Calculated properties

With HSE06@PBE, we obtain for a (110) slab of zincblende AlSb (4.4 Å film) an electron affinity of 3.5 eV. Experiment gives it an electron affinity of 3.65 eV (single crystal, (110) face, photoelectric threshold minus gap). Calculations on a sheet of In2SeS [R3m] (1 layer) with DFT-LDA (remark: doubtful) yield an electron affinity of 4.8 eV. With GGA-PBE, we obtain for the (11-20) surface of ScAgS2 [R3m] (3.7 Å film) an electron affinity of 3.9 eV. Calculations on a 2D sheet of ordered SnS₁.₅Se₀.₅ [Cm] (2 layers) with r²SCAN (remark: doubtful) yield an electron affinity of 5.1 eV. Calculations on a (001) slab of K₃SbS₄ [I4̄3m] (19.2 Å film) with PW91 yield an electron affinity of 3.4 eV. Calculations on a 2D sheet of Sb₂Te₃ [R3̄m] (1 layer) with HSE yield an electron affinity of 4.1 eV. Calculations on the (11-20) surface of ferroelectric LiNbO3 [R3c] (10.3 Å film) with r²SCAN yield an electron affinity of 3.7 eV. When LiNbO3 (R3c) is measured, the electron affinity is 1.5 eV. Calculations on a 2D sheet of ordered In₀.₇₅Ga₀.₂₅Se with PBE+D3(BJ) (remark: doubtful) yield an electron affinity of 4.3 eV. With GGA-PBE, we obtain for a 2D sheet of 2H-CdI₂ (2 layers) an electron affinity of 3.9 eV. Calculations on a (112̄0) slab of Si₂CGe [P3m1] (3.4 Å film) with GGA-PBE yield an electron affinity of 4.2 eV. With r²SCAN, we obtain for a sheet of H2NiO2 [P-3m1] (1 layer) an electron affinity of 1.0 eV. With GGA-PBE, we obtain for a (112̄0) slab of SrZrO₂ [R3m] (5.4 Å film) an electron affinity of 1.7 eV. With revPBE, we obtain for a 2D sheet of Sn₂BiSb₃Te₈ [Cm] (2 layers) an electron affinity of 4.3 eV. Calculations on the (100) surface of HPbOBr [Pnma] (10.9 Å film) with r²SCAN yield an electron affinity of 3.5 eV. With RPBE, we obtain for a (112̄0) slab of CuInTe₂ [P3m1] (8.8 Å film) an electron affinity of 4.1 eV. Calculations on a 2D sheet of monoclinic InSe (1 layer) with HSE06@PBE yield an electron affinity of 3.4 eV. In the lab, InSe (layered, R3m) shows an electron affinity of 4.45 eV (few layers). Calculations on a 2D sheet of 2H-WS₂ [P6₃/mmc] (2 layers) with DFT-LDA yield an electron affinity of 4.2 eV. Measurements on WS2 (R3m) find an electron affinity of 3.62 eV (film, 1 layer, inverse photoemission with UPS). Calculations on the (010) surface of GeSi2N4 [P21/m] (5.9 Å film) with PBE0@PBE yield an electron affinity of 3.7 eV. With HSE03, we obtain for neutral V_Te in a sheet of TiSTe (under +3% of biaxial strain in its plane, 36-atom cell) (remark: doubtful) an electron affinity of 5.1 eV. With HSE, we obtain for a 2D sheet of ordered AlTe₀.₅Se₀.₅ [R3m] (1 layer) (remark: doubtful) an electron affinity of 3.4 eV. With r²SCAN, we obtain for a 2D sheet of ReAg₂Cl₆ [R3̄] (2 layers) an electron affinity of 5.2 eV. With GGA-PBE, we obtain for a thin (101̄0)-oriented layer of Sr₂MgH₆ (about 9 Å thick (on the ordered crystal's own axes)) an electron affinity of 1.3 eV. Calculations on the (10-10) surface of PbSn2SSe2 [P-3m1] (7.3 Å film) with GGA-PBEsol yield an electron affinity of 4.5 eV. With rev-vdW-DF2, we obtain for a (010) film of HfZrO4 (about 10 Å thick (on the ordered crystal's own axes), with Se for the outermost O) an electron affinity of 4.8 eV. Calculations on a (001) slab of B1 SrTe (13.4 Å film) with SCAN yield an electron affinity of 2.5 eV. As measured, SrTe (Fm-3m) has an electron affinity of 2.4 eV (temperature dependence of conductivity and thermionic emission). Calculations on a (112̄0) slab of ordered Sn₀.₅Si₀.₅C [P6₃mc] (6.7 Å film) with PBE0@PBE yield an electron affinity of 3.9 eV. With GGA-PBEsol, we obtain for a (110) slab of chalcopyrite CuInSe₂ [I4̄2d] (6.1 Å film) an electron affinity of 4.5 eV. In experiments on CuInSe2 (chalcopyrite, I-42d), the electron affinity is 4.48 eV. With r²SCAN, we obtain for a (101̄0) slab of α-GaN (11.2 Å film) an electron affinity of 4.1 eV. In the lab, the (10-10) surface of GaN (P63mc) shows an electron affinity of 4.06 eV ((10-10) face, scanning tunnelling spectroscopy in vacuum). Calculations on a 2D sheet of ScSbSe₂Te [R3m] (1 layer) with rev-vdW-DF2 (remark: doubtful) yield an electron affinity of 5.0 eV. Calculations on a (110) slab of GeSe₂ [I4̄2d] (8.5 Å film) with DFT-LDA yield an electron affinity of 4.9 eV. Calculations on a 2D sheet of InSbTe₃ [R3m] (1 layer) with PBE+D3(BJ) (remark: doubtful) yield an electron affinity of 4.9 eV. With r2SCAN+D4, we obtain for a (112̄0) slab of Ga₂NP [P3m1] (5.3 Å film) an electron affinity of 4.2 eV.